compound & symmetry & case & method & remark & result & experiment \\
\hline
BaSb2O4 & C2 & - & r2SCANh & - & calculated band gap 2.9 eV & - \\
CuReO4 & Pnma & - & r2SCAN+U+rVV10 & - & energy of formation -1.5 eV per atom & - \\
Sr3CuSbTe2 & P63/mmc & - & r2SCAN+rVV10 & - & net moment 0.0 μB per atom & - \\
Zr$_{3}$Si (120) surface & P4$_{2}$/n, no. 86 & - & r2SCAN & - & work function 3.6 eV & - \\
CaHgC4 & P6/mmm & - & r2SCAN+rVV10 & - & density 5.70 g/cm³; energy above competing phases 20 meV/atom; cohesive energy 5.82 eV/atom; states at Fermi level 0.22 per eV per atom & - \\
NaNbTe2 & P63/mmc & - & r2SCAN+rVV10 & - & volume 25 Å³ per atom & - \\
HfZrTiSi$_{4}$SbSe & Amm2, no. 38 & - & r2SCAN, harmonic & - & lowest optical phonon at Γ (negative if imaginary) by r2SCAN 51 cm⁻¹; highest phonon at Γ without the LO shift by r2SCAN 439 cm⁻¹; lowest phonon among the waves that double the cell (negative if imaginary) by r2SCAN 23 cm⁻¹; most imaginary phonon (negative, or 0 if there is none) by r2SCAN 0 cm⁻¹; top of the phonon spectrum by r2SCAN 440 cm⁻¹; mean phonon frequency by r2SCAN 227 cm⁻¹ & - \\
ZrSiSe & P4/nmm & - & r2SCAN & - & shear modulus 59 GPa; Young's modulus 143 GPa & - \\
Nb$_{2}$PdS$_{4}$ & R$\bar{3}$m, no. 166 & - & r2SCAN+rVV10 & - & net moment 0.0 μB per atom & - \\
BiGaO$_{3}$ & Cmc2$_{1}$, no. 36 & - & r2SCAN & - & density-of-states mass of the electrons 1.91 mₑ; density-of-states mass of the holes 4.07 mₑ; electrons' least distance to the next band, among the states near their edge 0.00 eV; electron mass in the lightest direction 0.70 mₑ; electron mass in the heaviest direction 1.82 mₑ; distance from the electrons' edge to the other spin's 0.00 eV & - \\
TiSn2O4 & P42/mbc & - & HSE06 & - & calculated least direct gap 2.00 eV; calculated band gap with spin-orbit coupling 1.95 eV & optical gap = 1.5 eV (roughly, the onset of the photovoltage, at an unstated temperature, by surface photovoltage spectroscopy, on a powder) \\
Hf$_{2}$Zr$_{5}$InC$_{6}$Bi & P3m1, no. 156 & - & r2SCAN & - & volume 15 Å³ per atom & - \\
Cd$_{2}$Sn$_{2}$Sb$_{3}$As (110) surface & C2, no. 5 & - & r2SCAN+rVV10 & - & surface energy 0.6 J/m² & - \\
Ni$_{21}$B$_{20}$ (11$\bar{2}$) surface & C2/m, no. 12 & nonmagnetic calculation & r2SCAN & - & surface energy 1.6 J/m² & - \\
Ni$_{2}$AlO$_{4}$ & Fd$\bar{3}$m, no. 227 & - & r2SCAN & - & density 5.23 g/cm³; energy above competing phases 57 meV/atom; cohesive energy 5.33 eV/atom; states at Fermi level 0.52 per eV per atom & - \\
Ti6AlSnO & Pmn21 & (212) surface & r2SCAN & - & surface energy 1.8 J/m² & - \\
NaCaSbO$_{4}$ & Pnma, no. 62 & - & r2SCAN & - & energy of formation -2.3 eV per atom & - \\
Sm3AlO6 & Cmc21 & (110) surface & DD-RSH-CAM, as a correction to r2SCAN+rVV10 & 4f levels left out & ionisation energy by DD-RSH-CAM 6.72 eV; electron affinity by DD-RSH-CAM -0.54 eV & - \\
ScHfRe3Al & P63mc & - & PBEsol & - & mean energy of a set of vacancies 3.44 eV & - \\
skutterudite Co$_{2}$Ge$_{3}$S$_{3}$ & - & neutral S vacancy, at the S-rich extreme & r2SCAN & - & defect formation energy 3.4 eV & - \\
Ba$_{2}$RhH$_{6}$ & Fm$\bar{3}$m, no. 225 & - & r2SCAN & - & energy of formation -0.6 eV per atom & - \\
Sr$_{2}$ZnO$_{2}$Se & R3m, no. 160 & - & r2SCAN & - & shear modulus 27 GPa; Young's modulus 73 GPa & - \\
CaAl2O4 & P21/m & - & r2SCAN & - & shear modulus 83 GPa; Young's modulus 212 GPa & - \\
La$_{2}$Pt$_{6}$Si & R$\bar{3}$m, no. 166 & - & LDA & - & energy of formation -1.0 eV per atom & - \\